Calculated properties

## KAs₄O₆Cl (Fmm2, No. 42)
vdW-DF3-opt2 results
volume per atom: 22 Å³ per atom
observed: KAs4O6Cl (P6/mmm): volume 17.68 Å³/atom (diffraction)

## Hf₅AlGe₃ (P6₃/mcm, No. 193)
r²SCAN results
volume per atom: 18 Å³ per atom

## LuCuOSe (P4/nmm, No. 129)
r²SCAN+rVV10 results
volume per atom: 16 Å³ per atom

## Pt₂Ga₃ (P3̄m1, No. 164)
r²SCAN results
volume per atom: 16 Å³ per atom
observed: volume 15.95 Å³/atom (diffraction)

## UFe₈Al₄ (I4/mmm, No. 139)
r²SCAN results
volume per atom: 14 Å³ per atom

## LaBS3 (Pna21)
r²SCAN+rVV10 results
volume per atom: 21 Å³ per atom

## Be₉Te₆Se₂Br₂ (Cmm2, No. 35)
r²SCAN+rVV10 results
volume per atom: 22 Å³ per atom

## AcTe (Fm3̄m, No. 225)
r²SCAN results
volume per atom: 38 Å³ per atom

## Ba₃Rh₇B₆ (F222, No. 22)
r²SCAN results
volume per atom: 15 Å³ per atom

## YPd₃Se₄ (Pm3̄n, No. 223)
r²SCAN+rVV10 results
volume per atom: 21 Å³ per atom

## BaPdH (P21/c)
r²SCAN results
volume per atom: 23 Å³ per atom

## CdBe₁₅S₁₆ (I4̄3m, No. 217)
r²SCAN results
volume per atom: 15 Å³ per atom